First-principles data

With MACE-MPA-0 (machine-learned potential), we obtain for Pd2Ni4AgAuSn4 (space group Immm) a volume per atom of 18.3 Å³/atom. With HSE06, we obtain for trigonal Ti2PtAl3 (space group No. 156) a volume per atom of 16.2 Å³/atom. Calculations on monoclinic ordered SrSnAs0.25P0.75 (space group No. 8) with MACE-MPA-0 (machine-learned potential) yield a volume per atom of 29.0 Å³/atom. Calculations on monoclinic ordered Sn0.5Si0.5PbO4 (space group No. 10) with HSE06 yield a volume per atom of 11.7 Å³/atom. Calculations on trigonal CsNaPH (space group No. 156) (at 3 gigapascals) with SG4 yield a volume per atom of 22.7 Å³/atom. Calculations on coesite (SiO2) (space group No. 15) with rigid-ion Morse (force field) yield a volume per atom of 11.6 Å³/atom. Experimentally, it has a volume of 12.71 Å³/atom (diffraction). Calculations on hexagonal CaZnPb (space group No. 186) (at 0.5 gigapascals) with LDA yield a volume per atom of 22.6 Å³/atom. With PBEsol, we obtain for ZrCu2Ga (space group P63/mmc) a volume per atom of 14.9 Å³/atom. Calculations on rhombohedral SrCO3 (space group No. 160) (+1% uniaxial deformation along [1-100]) with HSE12s yield a volume per atom of 12.9 Å³/atom. As measured, unstrained SrCO3 (Pnma) has a volume of 12.84 Å³/atom (diffraction). Calculations on antifluorite Li2O with LDA yield a volume per atom of 7.5 Å³/atom. When Li2O (Fm-3m) is measured, the volume is 8.18 Å³/atom (diffraction). Calculations on orthorhombic Rb3Cu2I5 (space group No. 71) with PBEsol yield a volume per atom of 35.3 Å³/atom. With r2SCAN, we obtain for rhombohedral LaPd2In (space group No. 166) a volume per atom of 22.3 Å³/atom. When LaPd2In (P63/mmc) is measured, the volume is 21.84 Å³/atom (293 K, diffraction).